Simulation summary

* SrCuAgGeS3Se (space group P1), at 4 GPa: HSE06 (remark: doubtful: this method may have relaxed the cell to another structure than the given one) theoretical Eg^dir 1.827 eV
* Mo4STe7 (space group P3m1), -1% uniaxial strain along [0001]: rVV10 atomic volume 25.2 Å^3/atom
* LaNi3ZnAl (space group P2/m): HSE12s+SOC average DOS within approximately ±0.2 eV of the Fermi level 0.493 states/eV per atom
* KTaO3 (space group Pm-3m, no. 221), +2% uniaxial strain parallel to [111]: rev-vdW-DF2 atomic volume 12.8 Å^3/atom [experimental value: unstrained KTaO3 (Pm-3m): volume = 12.69 Å³/atom (298 K, diffraction)]
* La4S2TeSeH4 (space group C2/m, no. 12): PBEsol directional harmonic mean hole mass ⟨1/mh*⟩⁻¹ 0.686 mₑ, G_VRH 52.16 GPa, modulus of elasticity (Hill average) 128.1 GPa, maximum zone-centre phonon frequency ω_max of the modelled cell 1080 cm⁻¹, mixing enthalpy with respect to P-3m1 La2STeH2 and P-3m1 La2SSeH2 10.88 meV/atom, Voigt-Reuss-Hill Poisson ratio ν_VRH 0.228
* LiLa2C3O9F (space group P-6m2, no. 187): vdW-DF2 atomic volume 12.6 Å^3/atom
* BF2 (space group P21/c, no. 14): rVV10 (remark: doubtful: two programs disagree under rVV10) atomic volume 13.0 Å^3/atom [experimental value: volume = 14.07 Å³/atom (diffraction)]
* HfSn3O8 (space group C222, no. 21): r2SCAN+D3(BJ)-ATM E_form -2.30 eV/atom
* VInF3 (space group Pm-3m), -1% biaxial strain in the (111) plane: PBE0 atomic volume 14.7 Å^3/atom
* WPd2Ag (space group P4/mmm, no. 123), -0.75% (001) biaxial strain: rMS-RPBEl average DOS within approximately ±0.2 eV of the Fermi level 0.456 states/eV per atom, mean Fermi speed 5.725 10⁵ m/s, strain energy 1.836 meV/atom, average in-plane stress (tensile positive) -2.267 GPa
* CdZrF6 (space group Fm-3m, no. 225), pressurized to 16 GPa: PBEsol lowest zone-center optical phonon frequency (negative if imaginary) -148.2 cm⁻¹, average ε∞ 2.213, n∞ (orientational average) 1.488, birefringence (ne − no) 0.000
* Nb2WSi6 (space group C222, no. 21): PBEsol Debye temperature ΘD from the average sound velocity 635.7 K
* Al4Si4As3P (space group Cm): HSE06 (remark: doubtful: it includes the strain energy of another functional's geometry) mixing enthalpy with respect to P3m1 AlSiP and P3m1 AlSiAs 0.648 meV/atom
* In4GaPAs4 (space group Imm2, no. 44): r2SCAN (remark: doubtful: the gap is so narrow that the bands may be inverted) me* 0.02 mₑ
* Ta2CO (space group P4/mmm, no. 123): r2SCAN mass per unit volume 14.70 g/cm^3, average distance from each atom to its closest neighbor 2.214 Å, lattice parameter a 3.154 Å, c-axis length 4.427 Å, ⟨dNN⟩ (Ta site, 6-fold coordination) 2.225 Å
* ordered Hf0.5Zr0.5Au (space group P4mm, no. 99): r2SCAN phonon-limited in-plane resistivity ρab at 300 K 14.52 uOhm cm, phonon-limited resistivity along the c axis at 300 K 24.99 uOhm cm, electron-phonon coupling strength λ 0.266, mean free path of electrons at 300 K 8.881 nm
* BaRh3Ge2 (space group P6/mmm, no. 191): HSE06 theoretical VBM–CBM gap 0.00 eV
* Ni2Ga2Si (space group P-3m1, no. 164): PET-OMat-S (machine-learned potential) atomic volume 13.5 Å^3/atom
* LaInO3 (space group P63/mmc): r2SCAN+D3(BJ) theoretical VBM–CBM gap 2.75 eV
* RbCuO2 (space group Cmcm, no. 63), constrained to the CsCuO2 lattice: HSE06 theoretical VBM–CBM gap 2.95 eV
* RbVI3 (space group P63/mmc): PBEsol (remark: not the ground state) E_form -1.02 eV/atom
* CoPt4Ni (space group P4/mmm): HSE06 average DOS within approximately ±0.2 eV of the Fermi level 0.348 states/eV per atom, spin polarization around the Fermi energy -14.84 %, largest atomic spin magnetic moment 2.447 μ_B
* SnSiO4 (space group I-4): RPA@r2SCAN E_form -2.25 eV/atom
* Cs2CdZn2O4 (space group C2/m, no. 12): PBEsol atomic volume 17.1 Å^3/atom
* MgSc3O (space group Pm-3m, no. 221): HSE06 lowest zone-center optical phonon frequency (negative if imaginary) 214.8 cm⁻¹
* Zr4N2AsSb (space group P-6m2): HSE06 E_form -1.36 eV/atom
* MgLaZnIn2 (space group I-4m2, no. 119): HSE06 theoretical VBM–CBM gap 0.00 eV
* CaOBr (space group C2/m, no. 12): MACE-MPA-0+D3(BJ) (machine-learned potential) atomic volume 21.7 Å^3/atom
* tetragonal scheelite BiVO4 (space group I41/a), +1.5% biaxial strain in the (110) plane: HISS theoretical Eg^dir 3.959 eV
* Mo3Sn (space group P4/mmm, no. 123): r2SCAN average DOS within approximately ±0.2 eV of the Fermi level 0.954 states/eV per atom, mean Fermi speed 4.049 10⁵ m/s, unscreened plasma energy averaged over polarisation directions 5.802 eV, in-plane Drude plasma frequency 5.709 eV, Drude plasma energy ħω_p along the c axis 5.985 eV, direction-averaged ρλ 7.524 10⁻¹⁶ Ω m²
* CuAlSe2 (space group P42/m, no. 84), +2.25% (001) biaxial strain: HSE06 lattice parameter a 6.240 Å, c-axis length 6.170 Å, mass per unit volume 3.435 g/cm^3, average distance from each atom to its closest neighbor 2.324 Å, shortest bond length from Se to its first coordination sphere 2.294 Å, longest Se–neighbour distance in the first coordination sphere 2.415 Å [experimental value: unstrained CuAlSe2 (chalcopyrite, I-42d): density = 4.7 g/cm³]
* SrSiN2 (space group I-42d, no. 122): r2SCAN mass per unit volume 4.533 g/cm^3, average distance from each atom to its closest neighbor 1.969 Å, lattice parameter a 5.420 Å, c-axis length 7.167 Å, ⟨dNN⟩ (Si site, 4-fold coordination) 1.753 Å